Simulation summary

Tl2BaSnTe4 (I-42m, No. 121) / r2SCAN+rVV10 / cell volume per atom: 35 Å³ per atom
La28Pd11Ga (Cm) / r2SCAN / cell volume per atom: 31 Å³ per atom
Ba8Sr7ZrO4(O2)14 (P1, No. 1) / r2SCAN / cell volume per atom: 16 Å³ per atom
BaCo2(AsO4)2 (R-3, No. 148) / r2SCAN / cell volume per atom: 13 Å³ per atom; vs experiment: volume 13.08 Å³/atom (293 K, diffraction)
CeCr2Al20 (Fd-3m) / r2SCAN / cell volume per atom: 16 Å³ per atom; vs experiment: volume 16.54 Å³/atom (298 K, diffraction)
Ho2Te5 (Cmcm, No. 63) / rev-vdW-DF2 / cell volume per atom: 29 Å³ per atom
SmYFe6 (R3m, No. 160) / r2SCAN / cell volume per atom: 16 Å³ per atom
In2AsS (P4/mmm, No. 123) / r2SCAN+rVV10 / cell volume per atom: 22 Å³ per atom
Ru16AgSi15 (Fm-3m, No. 225) / r2SCAN / cell volume per atom: 13 Å³ per atom
BiCrSb14Te24 (Cm) / r2SCAN+rVV10 / cell volume per atom: 33 Å³ per atom
Pt3Cd (Pm-3m, No. 221) / r2SCAN / cell volume per atom: 16 Å³ per atom
Ta3Pd (Pm-3n, No. 223) / r2SCAN / cell volume per atom: 17 Å³ per atom
ordered Sc1.5Al0.5N (P63/mmc, No. 194) / r2SCAN+rVV10 / cell volume per atom: 14 Å³ per atom
Ga2GeTe4 (I-4) / r2SCAN+rVV10 / cell volume per atom: 33 Å³ per atom
Tb3Mn2C6 (P63/m) / r2SCAN / cell volume per atom: 13 Å³ per atom
InB3O6 (Ibam, No. 72) / HSE06 / cell volume per atom: 9 Å³ per atom
Nb2Fe3Co (P63/mmc, No. 194) / PBEsol / cell volume per atom: 12 Å³ per atom
NdB (Cmcm) / vdW-DF3-opt2 / cell volume per atom: 20 Å³ per atom
La2C2Cl (C2/c, No. 15) / r2SCAN+rVV10 / cell volume per atom: 21 Å³ per atom
Li32Ta31NbO64 (P-6m2, No. 187) / r2SCAN / cell volume per atom: 9 Å³ per atom
half-Heusler TiPtSn / r2SCAN / cell volume per atom: 20 Å³ per atom; vs experiment: volume 19.48 Å³/atom (diffraction)
B16SbAs8P7 (I-4, No. 82) / r2SCANh / cell volume per atom: 13 Å³ per atom
RbBi4Cu3W8O32 (P-1) / r2SCAN / cell volume per atom: 14 Å³ per atom
zeta-Mn2N (Pbcn) / r2SCAN / cell volume per atom: 11 Å³ per atom
ZnAlON (Pmn21) / r2SCAN+rVV10 / cell volume per atom: 11 Å³ per atom
SrPd2Zn4 (P42/mnm, No. 136) / r2SCAN / cell volume per atom: 18 Å³ per atom
Sr2Ga (C2/m, No. 12) / r2SCAN+rVV10 / cell volume per atom: 39 Å³ per atom
Zn31SnO16Se16 (C2) / r2SCANh / cell volume per atom: 17 Å³ per atom
FeNb4V3Se20 (Pm) / r2SCAN+rVV10 / cell volume per atom: 22 Å³ per atom
HfNiBi (Pmma) / r2SCAN / cell volume per atom: 22 Å³ per atom
Ti6TaRe2 (C2/m, No. 12) / r2SCAN / cell volume per atom: 16 Å³ per atom
U3Co2Si7 (Cmmm) / r2SCAN / cell volume per atom: 16 Å³ per atom